First-principles data

r²SCAN predicts that LiP₃ (P1, no. 1) has a volume of 20.9 Å³ per atom. r²SCAN predicts that ZnTiN2 (P-4m2) has a volume of 11.9 Å³ per atom. r²SCAN predicts that BaIr₄Be₄ (P4₂/n, no. 86) has a volume of 14.9 Å³ per atom. r2SCAN+U predicts that CuMoO₄ (C2/c, no. 15) has a volume of 15.9 Å³ per atom. As measured, CuMoO4 (P-1) has a volume of 12.68 Å³/atom (diffraction). HSE06 predicts that CsRbAl6Ge2Sb4 (Pm) has a volume of 30.0 Å³ per atom. PBEsol predicts that Ba₂TiO₄ (Fmm2, no. 42) has a volume of 15.0 Å³ per atom. In the lab, Ba2TiO4 (P21/c) shows a volume of 17.61 Å³/atom (diffraction). r²SCAN gives ScNiAl₂ (P4/mmm, no. 123) a volume of 15.3 Å³ per atom. r²SCAN gives KTi2SbO6 (Pmm2) a volume of 13.2 Å³ per atom.